K2Ca4Si8O21 (P-1): theory against experiment

Volume. Calculations give 13.74 Å³/atom with r²SCAN. Measurements give 13.75 Å³/atom (298 K, diffraction).